- wurtzite-stannite copper zinc germanium selenide: r2SCAN theoretical density 5.535 g/cm3, average distance from each atom to its closest neighbor 2.399 Å, a 7.846 Å, unit cell dimension b 6.834 Å, unit cell dimension c 6.503 Å, mean Ge-site bond distance (CN = 4) 2.404 Å; vs experimental value: Cu2ZnGeSe4 (tetragonal): density 5.5 g/cm³
- rhombohedral YCo2NiGa4 (space group R-3m, #166), uniaxial strain ∥ [0001]: -1.5%, transverse dimensions constant: PBEsol N(E) within ~0.2 eV of E_F 0.576 states/eV per atom, strain energy 1.769 meV atom⁻¹, σ_uniaxial (tensile > 0) -2.640 GPa
- inverse Heusler Mn2CoGe, (001) plane strained biaxially by -1.5%: LDA volume per atom 11 Å3/atom
- rhombohedral Na2ZrSeO6 (space group R-3, #148), (0001) plane strained biaxially by -1%: HSE06 volume per atom 11 Å3/atom
- orthorhombic PtAgCuAl (space group Pmmm, #47): r2SCAN E_f -0.4 eV per atom
- SiSe (space group Cmc21): r2SCAN+rVV10 (remark: doubtful: two programs disagree under rev-vdW-DF2) unit cell dimension b 14.04 Å
- zinc aluminate spinel, under uniaxial strain of -0.5% in the [110] direction: r2SCAN volume per atom 9 Å3/atom; vs experimental value: unstrained ZnAl2O4 (Fd-3m): volume 9.44 Å³/atom (diffraction)
- CoPd2 (space group I4/mmm): PBEsol (remark: without LO-TO splitting) highest Γ-point phonon frequency 248 cm^-1
- cubic ordered Cs0.75Rb0.25Br (space group Im-3m, #229): PET-MAD-S 1.6 (machine-learned potential) B_0 14 GPa
- C34H44 (space group P-1), at 0.5 GPa: HISS (remark: doubtful) conduction-band effective mass 3.69 m0
- rhombohedral BaPdCuGa (space group R3m, #160): PBEsol N(E) within ~0.2 eV of E_F 0.645 states/eV per atom, VRH shear modulus G 21.20 GPa, modulus of elasticity (Hill average) 56.60 GPa, C11 116.7 GPa, C12 52.72 GPa, C13 26.71 GPa
- tetragonal Rh4Cu2In2BC (space group I4/mmm, #139), [110]–[001] shear strain: +2.25%: HSE12 computed band gap 0.0 eV
- rhombohedral BaLi4Sb2 (space group R-3m, #166), [0001]–[11-20] shear strain: +6.75%: evGW0@r2SCAN lowest photon energy hν with α ≥ 10 μm⁻¹ 2.282 eV, optical reflectivity at a wavelength of 589 nm 31.80 %, index of refraction at 589 nm 3.583, Im(ñ) at 589 nm 0.096, index of refraction at 193 nm 1.132, Im(ñ) at 193 nm 2.135
- triclinic C4H5IN2O (space group P-1, #2), (010)-plane biaxial strain: -4.5%, cell clamped out of plane: r2SCAN+D3(BJ)-ATM directionally averaged hole effective mass (harmonic mean) 2.692 m0, strain energy 5.535 meV atom⁻¹, average of the two in-plane principal stresses (tension taken as positive) -1.962 GPa
- monoclinic FePS (space group P2_1/c, #14): LDA volume per atom 12 Å3/atom
- tetragonal HfZrCoSi2 (space group I-4m2, #119): BEEF-vdW E_f -0.5 eV per atom
- orthorhombic Fe3Co2Pt6Ni (space group Amm2, #38): EAM (force field) lowest q = 0 optical phonon frequency ν_opt (minus sign if imaginary) 46.23 cm^-1
- CaFeSb2 (space group P4/nmm), at 2 GPa: PBEsol N(E) within ~0.2 eV of E_F 0.692 states/eV per atom, largest atomic spin magnetic moment 1.530 Bohr magnetons, E_MCA/V (easy axis positive) -0.401 MJ/m³, orbital part of the moment on the most strongly magnetic element 0.089 Bohr magnetons
- monoclinic MgCd2Hg2Te5 (space group C2/m, #12), under 2 GPa pressure: r2SCAN N(E) within ~0.2 eV of E_F 0.402 states/eV per atom
- Sr8NbRuO12 (space group R-3): r2SCAN N(E) within ~0.4 eV of E_F 0.132 states/eV per atom, spin polarization around the Fermi energy -98.62 %, largest atomic spin magnetic moment 0.775 Bohr magnetons
- cubic rubidium cadmium fluoride (space group Pm-3m, #221): HSE06 E_f -2.6 eV per atom
- tetragonal Ti2IrPtNi2Zn2 (space group P-4m2, #115): SOGGA E_f -0.6 eV per atom
- La4CoPdN4 (space group Cmmm): HSE03 net magnetization 0.2 μ_B/atom
- hexagonal SnGe2 (space group P6_222, #180): PBEsol N(E) within ~0.2 eV of E_F 0.464 states/eV per atom